formula  symmetry  case  experiment  method  remark  ω_max(Γ) [cm-1]
tetragonal GaO4V  I-4  -  -  MACE-MPA-0+D3(BJ) (machine-learned potential)  without LO-TO splitting  900
rhombohedral ordered In0.6Al0.4P0.6As0.4  R3m  under 6 GPa  -  r2SCAN meta-GGA  without LO-TO splitting  476
monoclinic Ag6Al  C2/m  -  -  GGA-PBEsol  without LO-TO splitting  203
monoclinic GeIn4O8  C2/m  -  -  GGA-PBEsol  without LO-TO splitting  694
monoclinic BiSb3Te6  Cm  -  -  PET-OMAD-S+D3(BJ) (machine-learned potential)  without LO-TO splitting  169
monoclinic InNi5  C2/m  -  -  PET-OMat-S (machine-learned potential)  without LO-TO splitting  277
rhombohedral AlBaSrZn  R3m  -  -  GGA-PBEsol  without LO-TO splitting  251
La3In2Ga  P-3m1  -  -  GGA-PBEsol  without LO-TO splitting  145
tetragonal InTi3  I4/mmm  -1% axial strain in the [001] direction  -  r2SCAN meta-GGA  without LO-TO splitting  268
hexagonal Au5Mn  P-62m  under 6 GPa  -  r2SCAN meta-GGA  without LO-TO splitting  178
orthorhombic Ni2Sc2Si  Immm  under biaxial strain of -1.5% in the (001) plane  -  SevenNet-l3i5 (machine-learned potential)  without LO-TO splitting  419
monoclinic ordered Sc0.5Ga0.5N  P2/m  under biaxial strain of -2.4% in the (100) plane  -  HSE06 hybrid DFT  without LO-TO splitting  749
tetragonal PbSe4Sr3  P4/mmm  (001)-plane biaxial strain: +1%, cell clamped out of plane  -  GGA-PBEsol  without LO-TO splitting  157
orthorhombic Cu2O3Si  Cmc21  under biaxial strain of -1.6% in the (100) plane  -  r2SCAN+D3(BJ)  without LO-TO splitting  1158
orthorhombic CN2Nb2Ti  Amm2  -  -  GGA-PBEsol  without LO-TO splitting  607
rhombohedral GeNaP  R3m  -  -  GGA-PBEsol  without LO-TO splitting  364
α-quartz GeO2  P3121  +1.5% biaxial strain in the (0001) plane  unstrained GeO2 (P3121): highest zone-centre phonon 960 cm⁻¹ (Raman)  PET-OMAD-S (machine-learned potential)  without LO-TO splitting  901
trigonal In4SnTe7  P-3m1  -  -  DFT-LDA  without LO-TO splitting  151
P2Te2SeS  P-1  -  -  GGA-PBEsol  without LO-TO splitting  458
tetragonal CoFeSi2  P4/mmm  -  -  MACE-MPA-0 (machine-learned potential)  without LO-TO splitting  409
tetragonal Ag2CuMo2  I4mm  [001] axis strained by +2.4%, remaining dimensions unchanged  -  MACE-MPA-0 (machine-learned potential)  without LO-TO splitting  179
trigonal ordered Hg0.25Mg0.75Se0.75Te0.25  P3m1  under biaxial strain of -1.2% in the (11-20) plane  -  GGA-PBEsol  without LO-TO splitting  285
monoclinic Al2CaO4  P21/m  +1.2% axial strain in the [100] direction  -  r2SCAN meta-GGA  without LO-TO splitting  761
monoclinic In4O5Te  C2/m  -  -  HSE06 hybrid DFT  without LO-TO splitting  740
monoclinic MgS6V2  C2/m  under biaxial strain of -1.5% in the (001) plane  -  r2SCAN meta-GGA  without LO-TO splitting  550
rhombohedral Sb2Te3  R-3m  +1.6% axial strain in the [1-100] direction  unstrained Sb2Te3 (rhombohedral layered tetradymite type, R-3m): highest zone-centre phonon 165.3 cm⁻¹ (single crystal, 300 K, Raman spectroscopy)  r2SCAN+D3(BJ)  without LO-TO splitting  171
trigonal Fe2Si  P-3m1  -  -  HSE06 hybrid DFT  doubtful: the cells may be in different spin or electronic states, so their differences needn't come from the stated change; without LO-TO splitting  331
cubic NbPRu  F-43m  -  -  PET-MAD-S 1.6 (machine-learned potential)  without LO-TO splitting  278
monoclinic CuF4Mg  P21/c  -  -  PBE0  without LO-TO splitting  545
ZrCuSiAs-type AsLaOZn  P4/nmm  -  -  HSE06 hybrid DFT  without LO-TO splitting  432
monoclinic CsI4K2Tl  P2/m  -  -  SevenNet-l3i5 (machine-learned potential)  without LO-TO splitting  104
tetragonal ordered Zn2Se0.5S0.5Po  I-4  -  -  r2SCAN meta-GGA  without LO-TO splitting  279